Simulation summary

AgF₃ (#15)
functional: r²SCAN
net magnetic moment μ: 0.00 μB per atom

BaPd (#63), (0 1 0) slab
functional: r²SCAN
E_vac − EF: 2.05 eV

Ti₃SnO₈ (#65)
functional: r2SCAN+U
net magnetic moment μ: 0.00 μB per atom

antiperovskite Mg₃AsN (#221)
functional: r2SCAN+rVV10
heat of formation: -0.92 eV atom⁻¹

Hf3SiO8 (I-42m)
functional: an optimally tuned hybrid with spin-orbit coupling
calculated electronic band gap: 7.07 eV

NaBaHfSbO₆ (#11), (0 0 1) slab
functional: r²SCAN
remark: perhaps lowered by a distortion
E_surf: 1.30 J/m²

RbSc19Zr4O4 (P-6m2)
functional: r²SCAN
remark: the magnetic order is undecided
net magnetic moment μ: 0.32 μB per atom

Sc3NbC3 (Pm-3m)
functional: r²SCAN
shear modulus of elasticity: 134 GPa
tensile modulus: 323 GPa

LaNi2Pt3 (P6/mmm), neutral Ni vacancy, Ni-rich
functional: r²SCAN
E_form: 0.62 eV

Cd₂AlAsCl₄ (#88)
functional: r2SCAN+rVV10
heat of formation: -1.21 eV atom⁻¹

LaYTeO₆ (#19), spin-restricted
functional: r²SCAN
volumetric mass density: 5.81 g/cm^3
E_coh: 5.81 eV atom⁻¹

2H-MoS2 (P63/mmc)
functional: rev-vdW-DF2
pressure coefficient of the highest zone-center phonon frequency: 3.77 cm⁻¹ per GPa
Gruneisen parameter of the highest-frequency Gamma-point phonon: 0.28
pressure derivative of the highest Raman-active phonon frequency: 4.19 cm⁻¹ per GPa
lowest mode Grüneisen parameter among Γ-point phonons above 50 cm⁻¹: 0.14
bulk modulus under hydrostatic pressure: 35 GPa
frequency of the highest optical mode at q = 0 neglecting LO–TO splitting: 464 cm⁻¹
experiment: highest zone-centre phonon 470 cm⁻¹ (300 K, infrared reflectivity)

LaMoO4 (P21/c)
functional: r2SCAN+U
net magnetic moment μ: 0.00 μB per atom

Ca₃V₂H₄Si₂O₈ (#2)
functional: r²SCAN
net magnetic moment μ: 0.00 μB per atom

ScCoRuSi (#216), compare: mixture
functional: RPBE
GGA-RPBE atomic volume: 13.70 Å^3/atom
RPBE enthalpy of formation ΔHf at 0 K: -0.597 eV atom⁻¹

TiFeSb (F-43m)
functional: r²SCAN
cell volume per atom: 18.0 Å^3/atom